Computed values

## BaMg2Pd (space group Cmcm)
PET-OMat-S (machine-learned potential) results
volume: 28 Å³ per atom

## AlInBi4Se8 (space group P2/m, No. 10), -1% uniaxial strain along [100]
DFT-r2SCAN results
volume: 28 Å³ per atom

## Zr3TiSe8 (space group Cmmm), +1.5% uniaxial strain along [010]
PET-OMat-S (machine-learned potential) results
volume: 26 Å³ per atom

## ordered PbS0.5Te0.5 (space group R-3m, No. 166), R-3m order with 38% unlike pairs
PET-OMAD-S (machine-learned potential) results
volume: 29 Å³ per atom

## CoIr3Ge2 (space group P-6m2, No. 187), at 8 GPa
PET-OMAD-S (machine-learned potential) results
volume: 13 Å³ per atom

## MgCdHg2S4 (space group Pmm2)
DFT-HSE06 results
volume: 25 Å³ per atom

## Zr6PdSe2 (space group P-62m, No. 189), at 10 GPa
vdW-DF3-opt2 results
volume: 19 Å³ per atom

## AlAuB4 (space group P6/mmm, No. 191)
CHGNet 0.3.0 (machine-learned potential) results
remark: doubtful: it relaxed to a cell whose proportions differ from the given one's by over 8%
volume: 10 Å³ per atom

## Co5Pt2 (space group C2/m)
DFT-PBEsol results
volume: 12 Å³ per atom

## Nb7Co6 μ phase, +0.5% uniaxial strain along [11-20]
PET-OMat-S (machine-learned potential) results
volume: 14 Å³ per atom

## Y3ScO6 (space group R-3, No. 148), +1.5% uniaxial strain along [0001]
DFT-r2SCAN results
volume: 14 Å³ per atom

## Cs2NaVClF5 (space group I4mm, No. 107)
DFT-PBEsol results
volume: 19 Å³ per atom

## Ni2In-type SrF2 (space group P63/mmc), at 3 GPa
PET-OMat-S (machine-learned potential) results
volume: 14 Å³ per atom
lab value: SrF2 (Fm-3m) at ambient pressure: volume 16.26 Å³/atom (diffraction)

## NaCuBi2O2S2 (space group P-4m2, No. 115)
rev-vdW-DF2 results
volume: 17 Å³ per atom

## CdClI (space group P21/m, No. 11)
rev-vdW-DF2 results
volume: 32 Å³ per atom

## Tm2PdPtBi2 (space group P-4m2, No. 115)
PET-OMat-S (machine-learned potential) results
volume: 25 Å³ per atom